Calculations on triclinic Al₃GaP₄S₁₂Se₄ (#1) with Hartree-Fock yield an energy at which optical absorption first reaches 10 per micrometre of 10.40 eV, a R at 589 nm of 8.553 %, a refractive index n (λ = 589 nm) of 1.827, an extinction coefficient at 589 nm of 0.000, a refractive index n (λ = 193 nm) of 1.976 and an extinction coefficient at 193 nm of 0.000. With RPA@r2SCAN, we obtain for Si2H7NS (Cc) a heat of formation of -0.19 eV/atom. Calculations on triclinic C₃H₅N₉ (#2) (-3% biaxial strain in the (001) plane) with rVV10 yield a volume of 9.4 Å^3/atom. Experiment gives unstrained C3H5N9 (P-1) a volume of 9.92 Å³/atom (150 K, diffraction). Calculations on monoclinic CsNa₂TaSe₃O (#8) with B3LYP yield a calculated band-gap energy of 3.85 eV.